cubic perovskite lead titanium oxide by HSE06 => calculated lowest direct band-gap energy E$_{dir}$ 2.732 eV
α-Si3N4 (P31c), -3.6% biaxial strain in the (0001) plane, other dimensions held by GFN1-xTB (tight binding) => calculated lowest direct band-gap energy E$_{dir}$ 5.375 eV; vs experiment: unstrained Si3N4 (P31c): optical gap = 5.6 eV (powder, diffuse reflectance edge)
rhombohedral Al4C3 (R-3m), +4.5% biaxial strain in the (0001) plane, other dimensions held by HSE06 => calculated lowest direct band-gap energy E$_{dir}$ 2.779 eV
wurtzite cuprous chloride (P6$_3$mc, No. 186), +2% biaxial strain parallel to (0001), zero out-of-plane strain by GFN1-xTB (tight binding) => calculated lowest direct band-gap energy E$_{dir}$ 1.766 eV; vs experiment: unstrained CuCl (zincblende, F-43m): band gap = 3.4 eV